{"formula": "SrNi2P2", "sg": "I4/mmm", "case": "+1.2% biaxial strain in the (110) plane", "xc": "hybrid DFT (HSE06)", "volume per atom [Å^3/atom]": 16.9}
{"formula": "YSc2O3", "sg": "No. 164", "xc": "DFT (r2SCAN)", "volume per atom [Å^3/atom]": 12.0}
{"formula": "TiVO4", "sg": "Pmc21", "case": "-0.75% biaxial strain in the (001) plane", "xc": "DFT (PBEsol)", "volume per atom [Å^3/atom]": 15.7}
{"formula": "VGeO4", "sg": "No. 82", "xc": "DFT (PBEsol)", "volume per atom [Å^3/atom]": 18.3}
{"formula": "C22H12N2O2S", "sg": "No. 2", "case": "at p = 4 GPa", "xc": "PET-OMat-S+D3(BJ) (machine-learned potential)", "volume per atom [Å^3/atom]": 8.3, "experimental value": "C22H12N2O2S (P-1) at ambient pressure: volume 10.21 Å³/atom (173 K, diffraction)"}
{"formula": "C18H14O2S2", "sg": "P-1", "case": "at 2 GPa", "xc": "r²SCAN+D3(BJ)-ATM", "volume per atom [Å^3/atom]": 9.2, "experimental value": "C18H14O2S2 (P-1) at ambient pressure: volume 10.94 Å³/atom (293 K, diffraction)"}
{"formula": "LaAu5", "sg": "F-43m", "xc": "hybrid DFT (HSE06)", "volume per atom [Å^3/atom]": 20.4}
{"formula": "Ca2MoO5", "sg": "C2", "xc": "DFT (r2SCAN)", "volume per atom [Å^3/atom]": 15.1}
{"formula": "TiPtS4", "sg": "No. 109", "xc": "GFN1-xTB (tight binding)", "volume per atom [Å^3/atom]": 18.4}
{"formula": "Cu3Ag", "sg": "No. 59", "xc": "DFT (PBEsol)", "volume per atom [Å^3/atom]": 12.7}
{"formula": "Ti2Ir2Co2ZnGa", "sg": "P-4m2", "xc": "PET-OMat-S (machine-learned potential)", "volume per atom [Å^3/atom]": 13.5}
{"formula": "Hf2ZnAl", "sg": "P4/mmm", "xc": "DFT (PBEsol)", "volume per atom [Å^3/atom]": 17.7}